DFT results

DFT (LDA) predicts that trigonal Mo₂VSe₂Te₄ (No. 156) has a theoretical band-gap energy of 0.00 eV. PET-OMat-S (machine-learned potential) predicts that orthorhombic cobalt platinum zirconium silicide (CoPtZrSi₂) (No. 22) has a lowest optical phonon frequency at Γ (imaginary shown as negative) of 71.90 cm^-1. DFT-PBEsol gives monoclinic Ca-Ga-Pb compound Ca₃Ga₄Pb₂ (No. 12) an average volume per atom of 24.2 Å³ per atom. DFT-HSE06 gives tetragonal Ti-Ru-Al compound Ti₅Ru₄Al (No. 123) a theoretical band-gap energy of 0.00 eV. DFT-HSE06 predicts that Mg4BC (P-3m1) (P-3m1 order with 100% unlike pairs) has a DOS near E_F (about ±0.4 eV) of 0.248 states/eV per atom. SevenNet-0+D3(BJ) (machine-learned potential) gives rhombohedral barium zinc selenide (Ba₃ZnSe₄) (No. 167) (+1.6% uniaxial strain along [0001]) an average volume per atom of 32.4 Å³ per atom. vdW-DF3-opt2 predicts that ZnSc2Se4 (R3m) (on the lattice of ZnIn2Se4) has a theoretical lowest direct band-gap energy E_dir of 0.808 eV. In the lab, unstrained ZnSc2Se4 (Fd-3m) shows a band gap of 1.35 eV (powder, diffuse reflectance). DFT-r2SCAN gives WO3 (P6/mmm) (on the lattice of UO3) a DOS near E_F (about ±0.2 eV) of 0.125 states/eV per atom. DFT-r2SCAN gives monoclinic sodium silver tantalum nitride (NaAgTa₂N₄) (No. 5) (C2 order) a formation energy from the elements of -0.85 eV/atom. SevenNet-0 (machine-learned potential) gives PdPt2Al4 (C2/m) a K_0 of 111 GPa. mBEEF predicts that orthorhombic Nb-W compound NbW (No. 65) has a DOS near E_F (about ±0.2 eV) of 0.563 states/eV per atom and a ⟨v_F⟩ of 8.246 10⁵ m/s. DFT-PBEsol gives Ni6PtGe4 (P3m1) (+1.5% shear strain between [11-20] and [0001]) a DOS near E_F (about ±0.4 eV) of 0.580 states/eV per atom, an elastic strain energy of 0.221 meV per atom and a shearing stress of 0.403 GPa.